DFT results

At the GGA-PBE level, trigonal bismuth oxide (P-3m1) (pressure: 4.5 GPa) shows a relative volume variation of -3.636 %.

At the LAK level, hexagonal ordered W0.25Mo0.75N (P-6m2) (remark: doubtful: it includes the strain energy of another functional's geometry) shows an energy relative to the ordered Fmm2 structure of -0.522 meV atom⁻¹.

According to GGA-PBEsol, monoclinic FePd3B4 (Pm) has a ΔHf of -0.14 eV/atom.

At the PBE+D4 level, tetragonal ordered In0.5Al0.5Sb (I-42d) (+2% (001) biaxial strain) shows an average volume per atom of 32.6 A^3/atom.

At the HSE06 level, a two-dimensional crystal of GeBiSbTe4 (remark: doubtful) shows an electron affinity of 4.19 eV.

At the HSE06@PBE level, β-silicon nitride (P6_3/m) shows a calculated energy gap of 5.80 eV. In the lab, Si3N4 (amorphous) shows a band gap of 5.0 eV (approximate value).

According to PET-OMat-S (machine-learned potential), tetragonal Lu2CH2 (I-4m2) has an average volume per atom of 20.0 A^3/atom.

At the MACE-MPA-0 (machine-learned potential) level, rhombohedral CuZn6O7 (R3m) shows an elastic constant C44 of 28.14 GPa.

At the GGA-PBEsol level, Pt5Al3 (Pbam) (-2.4% biaxial strain in the (001) plane) shows a first-shell Pt bond distance (max.) of 3.106 angstrom and a strain component in the direction normal to (001) of 2.881 %.

According to GGA-PBE, AgLiTaNbO6 (R3) (on the lattice of NaLiTaNbO6) has a mean nearest-neighbor separation of 1.982 angstrom and an average distance from the Ag site to its 6 nearest neighbors of 2.537 angstrom.

According to GGA-PBEsol, RuFe2Pt (P4/mmm) (-0.5% biaxial strain in the (001) plane) has a lattice parameter a of 3.809 angstrom, a lattice constant c of 3.525 angstrom, a volumetric mass density of 13.24 g/cm³, a mean nearest-neighbor separation of 2.595 angstrom, a shortest Fe nearest-neighbour distance of 2.595 angstrom and a first-shell Fe bond distance (max.) of 2.694 angstrom.

At the GGA-PBEsol level, CO2 (C2) (-3% biaxial strain in the (001) plane) shows a first-shell C bond distance (max.) of 1.412 angstrom and a strain component in the direction normal to (001) of 2.111 %.

At the r²SCAN level, rhombohedral Ba4CrO6 (R-3c) shows a magnetization M of 0.18 Bohr magnetons per atom.

At the GGA-PBE level, B2 cobalt aluminide (Pm-3m) shows a magnetization M of 0.00 Bohr magnetons per atom.

According to rev-vdW-DF2, GeSb2Se2Te2 (R3m) (-1.6% biaxial strain in the (0001) plane) has a strain component in the direction normal to (0001) of 1.855 %.

According to GGA-PBE, tetragonal Hf2Si2PBr (P4mm) has an average volume per atom of 18.1 A^3/atom.

At the r2SCAN+rVV10 level, wurtzite indium nitride (P6_3mc) shows an average volume per atom of 15.5 A^3/atom. When it is measured, the volume is 15.39 Å³/atom (diffraction).

At the GW (G0W0@PBE) level, rhombohedral InGaSSe (R3m) shows a calculated energy gap of 1.58 eV.

At the PET-OMat-S (machine-learned potential) level, orthorhombic Na2Bi2S3Se (Imm2) shows an average volume per atom of 24.9 A^3/atom.

According to MACE-MPA-0 (machine-learned potential), orthorhombic K2TaBiO6 (Amm2) has a compression modulus of 85 GPa.

At the MACE-MPA-0 (machine-learned potential) level, tetragonal Ga3PAs2 (I-4m2) shows an average volume per atom of 22.7 A^3/atom.

According to PET-OMAD-S (machine-learned potential), hexagonal ordered Ta0.5Nb0.5C (P-6) has a ΔHf of -0.16 eV/atom.

At the PBE+D3(BJ) level, MoReS2Te2 (P3m1) shows a ΔHf of -0.35 eV/atom.

At the SevenNet-0 (machine-learned potential) level, rhombohedral LaSc2BiO6 (R32) (remark: without LO-TO splitting) shows a highest phonon wavenumber at q = 0 (without LO–TO splitting) of 647 cm⁻¹.